First-principles data

formula; space group; case; theory; remark; theoretical minimum direct energy gap [eV]; observed
GaScO3; R32; -; r2SCAN meta-GGA; -; 4.604; -
ZrSi3Ge4; P3m1; -; HSE06 hybrid DFT; -; 0.980; -
CdZn3O4; P3m1; -1.5% biaxial strain in the (0001) plane; GGA-PBEsol; doubtful: the gap is so narrow that the bands may be crossed or inverted; 0.083; CdZn3O4 (alloy, P63mc): band gap 2.46 eV (film, near-band-edge luminescence)
brookite TiO2; Pbca; -0.8% equibiaxial strain in (010); PBE0; -; 4.614; unstrained TiO2 (brookite, Pbca): band gap 3.3 eV
Rb2PtC2; P-3m1; with the lattice vectors of Cs2PtC2; HSE06@PBE; -; 1.708; -
ordered W0.75Mo0.25Se2; P-6m2; (0001)-plane biaxial strain: +1%, cell clamped out of plane; GFN1-xTB (tight binding); -; 1.196; -
ordered Si0.5Sn0.5; Pmma; -1.2% equibiaxial strain in (100); LAK; doubtful: the gap is so narrow that the bands may be crossed or inverted; 0.031; -
SnGeS4; P-3m1; on the lattice of SnGeSe4; r2SCAN+rVV10; -; 1.022; -